Simulation summary

- 3R graphite (C): r2SCAN+rVV10 a 2.455 Å, length of lattice vector c 10.06 Å; vs experiment: a = 2.456, c = 10.044 Å (graphite, rhombohedral, hexagonal axes)
- ordered Cd0.5Zn0.5S0.875Te0.125 (Pm): DFT (r2SCAN) a 9.663 Å, b-axis length 4.010 Å, length of lattice vector c 9.665 Å
- Bi2LuO4At (P4/mmm), Sn atom occupying a Bi lattice site (Sn_Bi), 1 out of 8: DFT (r2SCAN) a 3.882 Å, length of lattice vector c 9.825 Å, mean dopant-site bond length (CN = 4) 2.154 Å, atomic volume change ΔΩ/Ω0 -0.629 %
- α-Ge, substitutional S dopant (S_Ge), 1 out of 54: DFT (PBEsol) a 5.699 Å, mean dopant-site bond length (CN = 4) 2.523 Å, atomic volume change ΔΩ/Ω0 0.652 %
- orthorhombic CuGeO3 (Pmma), Cr atom occupying a Ge lattice site (Cr_Ge), 1 out of 6: r2SCAN+rVV10 (remark: not the ground state) a 8.171 Å, b-axis length 2.946 Å, length of lattice vector c 4.816 Å, mean dopant-site bond length (CN = 4) 1.781 Å, atomic volume change ΔΩ/Ω0 -0.476 %
- Ti3CrN4 (Pmmm): DFT (r2SCAN) a 2.989 Å, b-axis length 4.211 Å, length of lattice vector c 5.938 Å
- MoTa2HfC3 (Cm): DFT (r2SCAN) a 5.403 Å, b-axis length 3.120 Å, length of lattice vector c 10.42 Å, D_calc 12.91 g/cm³, mean distance to the closest neighbouring atom 2.198 Å, average distance d_avg from Hf to the 6 nearest atoms 2.275 Å
- PdLaP (P63/mmc), Pt atom occupying a Pd lattice site (Pt_Pd), 1 out of 8: DFT (r2SCAN) a 4.274 Å, length of lattice vector c 8.017 Å, mean dopant-site bond length (CN = 3) 2.457 Å, atomic volume change ΔΩ/Ω0 0.027 %
- Sn2Au2Ba (P4/nmm): DFT (r2SCAN) a 4.839 Å, length of lattice vector c 11.26 Å, D_calc 9.688 g/cm³, mean distance to the closest neighbouring atom 2.954 Å, min. internuclear distance 2.747 Å; vs experiment: a = 4.793, c = 11.213 Å (273 K, diffraction)
- AlCo4Fe3 (P4/mmm), Ru atom occupying a Co lattice site (Ru_Co), 1 out of 16: DFT (PBEsol) a 3.985 Å, length of lattice vector c 5.646 Å, mean dopant-site bond length (CN = 14) 2.630 Å, atomic volume change ΔΩ/Ω0 1.155 %
- Hf2Ge (I4/mcm): DFT (r2SCAN) a 6.606 Å, length of lattice vector c 5.277 Å; vs experiment: a = 6.58, c = 5.37 Å (CuAl2 type)
- ReSi5N8 (P1), close pair: hybrid DFT (HSE06) a 5.739 Å, b-axis length 7.874 Å, length of lattice vector c 7.844 Å, d_min(Re–Re) 2.453 Å
- Ti3Si5C8 (P3m1), P atom occupying a C lattice site (P_C) (site 2 of 8), x_P = 12.5%: DFT (r2SCAN) a 3.211 Å, length of lattice vector c 21.83 Å, mean dopant-site bond length (CN = 4) 2.270 Å, atomic volume change ΔΩ/Ω0 7.243 %
- double perovskite TaAlSr2O6 (Fm-3m), Ag atom occupying a Sr lattice site (Ag_Sr), 1 out of 8: DFT (r2SCAN) a 7.777 Å, mean dopant-site bond length (CN = 12) 2.789 Å, atomic volume change ΔΩ/Ω0 -0.390 %
- Al4AgAu3La2 (C222), In atom occupying an Al lattice site (In_Al) (site 2 of 3), 1 out of 12: DFT (r2SCAN) a 6.319 Å, b-axis length 6.331 Å, length of lattice vector c 10.57 Å, mean dopant-site bond length (CN = 4) 2.744 Å, atomic volume change ΔΩ/Ω0 1.300 %
- CuH6N2Br (C2/c), P atom occupying a N lattice site (P_N), 1 out of 12: rVV10 a 6.963 Å, b-axis length 12.72 Å, length of lattice vector c 5.731 Å, mean dopant-site bond length (CN = 3) 1.423 Å, atomic volume change ΔΩ/Ω0 2.419 %